According to r2SCAN meta-GGA, Lu2NbO5(OH) (Pc) has a mean atomic volume of 11 Å³ per atom. At the r2SCAN meta-GGA level, CeThN2 (I4_1/amd, No. 141) (NSP calculation) shows a mean atomic volume of 17 Å³ per atom. According to r2SCAN meta-GGA, CaSnTeO6 (P312) has a mean atomic volume of 13 Å³ per atom. At the r2SCAN+U level, Li3Co4O8 (R-3m, No. 166) shows a mean atomic volume of 9 Å³ per atom. At the r2SCAN meta-GGA level, GdOs3B2 (P6/mmm) shows a mean atomic volume of 13 Å³ per atom. At the r2SCAN meta-GGA level, RbCuCl3 (C2/c, No. 15) shows a mean atomic volume of 26 Å³ per atom. When RbCuCl3 (Pbcn) is measured, the volume is 25.63 Å³/atom (diffraction). According to r2SCAN+U, K2Fe6O9 (P-1, No. 2) has a mean atomic volume of 13 Å³ per atom. According to r2SCAN meta-GGA, BaRh5Ge2Sb (Cmcm, No. 63) has a mean atomic volume of 19 Å³ per atom. According to r2SCAN meta-GGA, V4BeSiSb2 (I4/mcm) has a mean atomic volume of 16 Å³ per atom. According to r2SCAN meta-GGA, Sc2Zr2O7 (Cm, No. 8) has a mean atomic volume of 12 Å³ per atom. According to r2SCAN meta-GGA, Na8Fe3S8 (C2, No. 5) has a mean atomic volume of 21 Å³ per atom. At the r2SCAN+U level, LiV2F6 (P321, No. 150) shows a mean atomic volume of 11 Å³ per atom.